We ran HSE06@PBE on ordered Si0.5Ge0.5 [C2/m] and found that its theoretical maximum bandgap in the neighbourhood of the Fermi energy is 0.999 eV and its theoretical HOMO-LUMO gap is 0.999 eV. Measurements on Si0.5Ge0.5 (alloy, amorphous) find an optical gap of 1.45 eV (film, hydrogenated a-Si,Ge:H, about 50 at.% Ge, glow discharge, Tauc plot).
We ran r2SCAN+rVV10 on ordered W0.25Mo0.75Te2 [P-6m2] and found that its theoretical maximum bandgap in the neighbourhood of the Fermi energy is 0.820 eV and its theoretical HOMO-LUMO gap is 0.820 eV.
When a V_Al× center in alpha-NaAlO2 (+1.2% biaxial strain in the (0001) plane of the ordered structure, 28-atom supercell) is calculated with PBE+D3(BJ), the theoretical maximum bandgap in the neighbourhood of the Fermi energy is 4.237 eV and the theoretical HOMO-LUMO gap is 0.000 eV.
We ran DFT-HSE06 on a neutral N vacancy in willemite-II Si3N4 [I-43d] (28-atom cell) and found that its theoretical maximum bandgap in the neighbourhood of the Fermi energy is 2.387 eV, its theoretical HOMO-LUMO gap is 0.000 eV, its total spin moment ms of the cell is 1 Bohr magnetons and its maximum atom-resolved spin moment is 0.098 Bohr magnetons. Measurements on undoped Si3N4 (Fd-3m) find a band gap of 5.05 eV.
When Cd5S3SeTe [R3m] is calculated with DFT-r2SCAN, the theoretical maximum bandgap in the neighbourhood of the Fermi energy is 0.284 eV and the theoretical HOMO-LUMO gap is 0.284 eV.
When N substituting for O (site 3 of 3) in SiO2 [Ima2] (12.5% N) is calculated with DFT-PBEsol, the theoretical maximum bandgap in the neighbourhood of the Fermi energy is 4.165 eV and the theoretical HOMO-LUMO gap is 0.584 eV. Experimentally, undoped SiO2 (α-quartz, P3121) has a band gap of 8.9 eV.
We ran DFT-HSE06 on a P_S center in wurtzite ZnS (1 of 18 replaced) and found that its theoretical maximum bandgap in the neighbourhood of the Fermi energy is 2.587 eV, its theoretical HOMO-LUMO gap is 0.349 eV, its total spin moment ms of the cell is 1 Bohr magnetons and its maximum atom-resolved spin moment is 0.218 Bohr magnetons. When undoped ZnS (P63mc) is measured, the band gap is 3.87 eV.
When zinc-blende GaAs [F-43m] is calculated with HSE06@PBE, the theoretical maximum bandgap in the neighbourhood of the Fermi energy is 1.107 eV and the theoretical HOMO-LUMO gap is 1.107 eV. Experimentally, it has a band gap of 1.42 eV (cubic, direct).
When ordered Ga0.8Al0.2As [I-4] is calculated with HSE06@PBE, the theoretical maximum bandgap in the neighbourhood of the Fermi energy is 1.441 eV and the theoretical HOMO-LUMO gap is 1.441 eV. In the lab, Ga0.8Al0.2As (alloy, F-43m) shows a band gap of 1.7 eV (film, host layers of quantum well solar cell).
We ran DFT-PBEsol on a Ge_As center in lithium beryllium arsenide LiBeAs [P4/nmm] (1 of 8 replaced) and found that its theoretical maximum bandgap in the neighbourhood of the Fermi energy is 0.658 eV and its theoretical HOMO-LUMO gap is 0.000 eV.
We ran rev-vdW-DF2 on a K_Ba center in perovskite BaSnO3 (25% K doping) (remark: doubtful) and found that its theoretical maximum bandgap in the neighbourhood of the Fermi energy is 0.703 eV. Measurements on undoped BaSnO3 (perovskite, Pm-3m) find a band gap of 3.1 eV.
When a B_C center (site 2 of 2) in SnC3O8 [C2] (1 of 6 replaced) is calculated with PBE0, the theoretical maximum bandgap in the neighbourhood of the Fermi energy is 3.792 eV, the theoretical HOMO-LUMO gap is 0.000 eV, the total spin moment ms of the cell is 1 Bohr magnetons and the maximum atom-resolved spin moment is 0.170 Bohr magnetons.
When a Si_B center (site 2 of 4) in GaB4P5 [Cm] (1 of 12 replaced) is calculated with GFN1-xTB (tight binding), the theoretical maximum bandgap in the neighbourhood of the Fermi energy is 1.089 eV and the theoretical HOMO-LUMO gap is 0.000 eV.
When a neutral H interstitial in Al3GaN4 [Pm-3m] (32-atom cell) is calculated with TPSS, the theoretical maximum bandgap in the neighbourhood of the Fermi energy is 1.932 eV and the theoretical HOMO-LUMO gap is 0.000 eV. As measured, Al0.75Ga0.25N (alloy, wurtzite, P63mc) has a band gap of 5.25 eV (film, 300 K, deep-UV photoluminescence).
We ran SCAN on an O_i× center in Hf2GeSiO8 [I-4] (24-atom simulation cell) and found that its theoretical maximum bandgap in the neighbourhood of the Fermi energy is 5.102 eV and its theoretical HOMO-LUMO gap is 5.102 eV.
When Se substituting for Cl (site 6 of 6) in Ir2Cl3Br3 [Pm] (1 in 12) is calculated with PBE0@PBE (remark: doubtful), the theoretical maximum bandgap in the neighbourhood of the Fermi energy is 2.196 eV.
We ran DFT-r2SCAN on a Si_Al center in intermetallic RuAl2 [Fddd] (3.12% Si doping) and found that its theoretical maximum bandgap in the neighbourhood of the Fermi energy is 0.272 eV and its theoretical HOMO-LUMO gap is 0.000 eV. In the lab, undoped RuAl2 (Fddd) shows a band gap of 0.3 eV (polycrystal, 95% dense, Arrhenius fit of resistivity above 500 K).
When a Sb_S center in In3GaSe3S [P3m1] (at a (0001) biaxial strain of -3% (ordered structure's axes), site fraction 1/4) is calculated with DFT (LDA), the theoretical maximum bandgap in the neighbourhood of the Fermi energy is 0.531 eV and the theoretical HOMO-LUMO gap is 0.000 eV.
We ran DFT-PBE on the barium zirconium titanium oxide Ba2ZrTiO6 [P4mm] and found that its theoretical maximum bandgap in the neighbourhood of the Fermi energy is 2.384 eV and its theoretical HOMO-LUMO gap is 2.384 eV. Measurements on Ba2ZrTiO6 (alloy, Pm-3m) find a band gap of 3.3 eV (diffuse reflectance).
When an As_Si center (site 2 of 4) in Si [C2/m] (1 of 32 replaced) is calculated with GFN1-xTB (tight binding), the theoretical maximum bandgap in the neighbourhood of the Fermi energy is 0.288 eV and the theoretical HOMO-LUMO gap is 0.000 eV. When undoped Si (Fd-3m) is measured, the band gap is 1.1 eV (bulk).
When a V_Al× center (site 1 of 2) in indium gallium aluminum phosphide In2GaAl3P6 [Cm] (36-atom simulation cell) is calculated with DFT-PBE (remark: doubtful: the moment doesn't fit the electron count, so bands are partly filled on this k-mesh), the theoretical maximum bandgap in the neighbourhood of the Fermi energy is 1.232 eV and the theoretical HOMO-LUMO gap is 0.000 eV.
We ran DFT (LDA) on a neutral H interstitial in Hf3ZrS8 [P-3m1] (36-atom cell) (remark: doubtful) and found that its theoretical maximum bandgap in the neighbourhood of the Fermi energy is 0.650 eV.
When a two-dimensional structure of molybdenum sulfide MoS2 is calculated with DFT-HSE06, the theoretical maximum bandgap in the neighbourhood of the Fermi energy is 2.394 eV and the theoretical HOMO-LUMO gap is 2.394 eV.
When an O_F center (1-fold site) in thallium aluminum fluoride TlAlF4 [P4/mmm] (12.5% O doping) is calculated with DFT-HSE06, the theoretical maximum bandgap in the neighbourhood of the Fermi energy is 3.039 eV, the theoretical HOMO-LUMO gap is 0.000 eV, the total spin moment ms of the cell is 1 Bohr magnetons and the maximum atom-resolved spin moment is 0.658 Bohr magnetons.